Compound; Symmetry; System; experimental value; Theory; Remark; Result
ZnGeN2; R-3m; (0001) biaxial strain, ε = -2.4%; -; DFT (PBEsol); -; "polycrystalline shear wave velocity 3.971 km/s; elastic Debye temperature θ_D 631.8 K"
alpha-quartz SiO2; -; uniaxial [0001] strain of +1.2%; "unstrained SiO2 (α-quartz, P3121): a = 4.91, c = 5.371 Å (natural mineral, XRD Rietveld); unstrained SiO2 (β-quartz (low-temperature, trigonal), P3121): density = 2.65 g/cm³ (298 K)"; DFT (PBEsol); -; "a-axis length 4.954 Å; cell parameter along the c axis 5.519 Å; crystallographic density D_x 2.551 g cm⁻³; mean distance to the closest neighbouring atom 1.621 Å; shortest bond length from Si to its first coordination sphere 1.621 Å; maximum distance from Si to its first-shell neighbors 1.625 Å"
ordered Mg0.5Zn0.5Se; R-3m; -; -; PET-MAD-S 1.6 (machine-learned potential); -; softest optical mode frequency at q = 0 (negative if unstable) 64.37 cm-1
sphalerite ZnSe; -; pressure: 2 GPa; ZnSe (zincblende, F-43m) at ambient pressure: band gap = 2.67 eV; GW (G₀W₀@PBEsol); -; calculated band gap 2.48 eV
rock salt RbCl; -; -; band gap = 8.35 eV (NaCl structure); GW (G₀W₀@PBE); -; calculated band gap 7.87 eV
α-Ta2C; P-3m1; pressure: 3 GPa; Ta2C (P-3m1) at ambient pressure: band gap = 0 eV (a metal, no gap); rSCAN; -; calculated band gap 0.00 eV
Be2C; Fm-3m; -; -; GW (G₀W₀@PBE); -; calculated band gap 1.97 eV
alpha-B; R-3m; -; "B (β, R-3m): thermal conductivity = 27.6 W/(m K) (300 K); B (β-B, R-3m): thermal conductivity = 27 W/(m K); B (β-rhombohedral, R-3m): thermal conductivity = 0.276 W/(cm K), or 27.6 W/(m K) (polycrystal, 300 K, recommended value, high purity)"; PET-OMat-S (machine-learned potential); -; "lattice thermal conductivity at room temperature, averaged over x, y and z 126.5 W m⁻¹ K⁻¹; κ_ph(300 K) perpendicular to the c axis 105.6 W m⁻¹ K⁻¹; κ_L along the c axis at room temperature 168.2 W m⁻¹ K⁻¹; mean phonon thermal conductivity κ_ph at room temperature, excluding phonon-isotope scattering 152.8 W m⁻¹ K⁻¹"
wurtzite Si0.5Ge0.5; -; (0001) biaxial strain, ε = -2.4%; -; r2SCAN meta-GGA; -; strain perpendicular to the (0001) plane 0.690 %
half-Heusler HfNiSn; F-43m; +1.2% biaxial strain in the (001) plane; unstrained HfNiSn (F-43m): volume = 18.76 Å³/atom (diffraction); DFT (PBEsol); -; V/N 18.6 Å³ per atom
β-Sn; -; (001) biaxial strain, ε = +1.5%; unstrained Sn (β-Sn, I41/amd): highest zone-centre phonon = 132.5 cm⁻¹ (Γ5 mode, neutron scattering); r2SCAN meta-GGA; without LO-TO splitting; highest phonon wavenumber at q = 0 (without LO–TO splitting) 115 cm-1
ordered Sc0.5In0.5N; P-4m2; (001) biaxial strain, ε = +1%; -; DFT (PBEsol); -; V/N 14.8 Å³ per atom
Pt3Ni2; P-3m1; -; -; DFT (PBEsol); -; V/N 14.2 Å³ per atom
rutile PtO2; P42/mnm; -; -; DFT (PBE); -; DOS within ~0.2 eV of E_F 0.468 states/eV per atom
HfNbCN; P3m1; -; -; DFT (PBE); -; calculated band gap 0.00 eV
fcc Cu; -; (001) biaxial strain, ε = -2.4%; -; WC; -; "in-plane ρλ product 6.501 10⁻¹⁶ Ω m²; ρ_0λ along c 6.315 10⁻¹⁶ Ω m²"